{"formula": "scandium aluminum nitride Sc₃AlN₄", "sg": "C2/m, No. 12", "xc": "DFT (r2SCAN)", "unit-cell parameter a [Å]": 10.31, "unit cell dimension b [Å]": 3.113, "cell parameter along the c axis [Å]": 5.414, "crystal density [g/cm^3]": 4.223, "average distance from each atom to its closest neighbor [Å]": 2.166, "β (conventional cell) [°]": 99.63}
{"formula": "sodium bismuth oxide Na₃BiO₄", "sg": "Cmmm, No. 65", "case": "-0.8% isotropic strain within the (001) plane", "xc": "DFT (PBEsol)", "unit-cell parameter a [Å]": 6.659, "unit cell dimension b [Å]": 9.331, "cell parameter along the c axis [Å]": 3.321, "crystal density [g/cm^3]": 5.504, "average distance from each atom to its closest neighbor [Å]": 2.215, "shortest Na–neighbor distance in the first coordination shell [Å]": 2.339}
{"formula": "CsCl-type CsAu", "sg": "Pm-3m", "case": "at 2 GPa", "xc": "DFT (r2SCAN)", "unit-cell parameter a [Å]": 4.129, "crystal density [g/cm^3]": 7.780, "average distance from each atom to its closest neighbor [Å]": 3.576, "shortest Cs–neighbor distance in the first coordination shell [Å]": 3.576, "longest Cs bond length in the first coordination shell [Å]": 3.576, "volume change [%]": -10.26, "experiment": "CsAu (CsCl type, Pm-3m) at ambient pressure: density 7.065 g/cm³; CsAu (Pm-3m) at ambient pressure: a = 4.262 Å (diffraction)"}
{"formula": "cadmium zinc sulfide CdZn₅S₆", "sg": "P3m1, No. 156", "xc": "DFT (r2SCAN)", "unit-cell parameter a [Å]": 3.854, "cell parameter along the c axis [Å]": 19.08, "crystal density [g/cm^3]": 4.273, "average distance from each atom to its closest neighbor [Å]": 2.344, "shortest S–neighbor distance in the first coordination shell [Å]": 2.321, "longest S bond length in the first coordination shell [Å]": 2.529}